First-principles data

r2SCAN meta-GGA gives a (100) slab of CaScSe2 (approximately 8 Å thick, {110} in cubic notation, with strontium replacing the outermost calcium) an E_vac − E_F of 2.5 eV. PBEsol+DMFT gives a (010) film of PtNi2 (about 11 Å thick, with Fe for the outermost Ni) a highest long-lived on-site d-electron moment in the paramagnetic (PM) phase of 2.869 Bohr magnetons and a largest instantaneous d-shell magnetic moment of 2.999 Bohr magnetons. HSE06 hybrid DFT gives the SrTiO3 (100) surface (P21/m) (10.8 Å thin film) an ionization potential of 6.5 eV. In the lab, SrTiO3 (cubic perovskite, Pm-3m) shows an ionisation energy of 7.5 eV ((001) face, photoelectron spectroscopy). r2SCAN meta-GGA predicts that ZrTl2Ga (Fmmm) has a bulk modulus B_0 of 80 GPa. DFT (PBEsol) predicts that Ag2InBS4 (I-4) has an effective mass of electrons of 0.17 m_e. DFT-LDA gives a (111) slab of Y6Al2C (~11 Å thick, indexed on the ordered crystal's axes) an E_vac − E_F of 3.8 eV. r2SCAN meta-GGA predicts that the (11-20) surface of KNaCd2Sb2 (P-3m1) (7.2 Å film) has an ionization potential of 4.0 eV. DFT (PBEsol) gives a neutral Cd vacancy in LiCd2GaS4 (I-42m) (32-atom cell, from the pure elements) an E_f of 4.2 eV.